orthorhombic CsLiCu₂Br₄ (cesium lithium copper bromide) (I222) was studied in PBE0, where its volume equals 34 Å³ per atom. antiperovskite Sc3InN (Pm-3m) was studied in r²SCAN+D3(BJ), where its volume equals 17 Å³ per atom. In experiments on it, the volume is 17.60 Å³/atom (diffraction). In2GaAlP4 (I-4) was studied in PET-OMat-S+D3(BJ) (machine-learned potential), where its volume equals 23 Å³ per atom. RbLi2BiBr3Cl3 (P1) (+1% biaxial strain in the (100) plane) was studied in DFT (LDA), where its volume equals 30 Å³ per atom.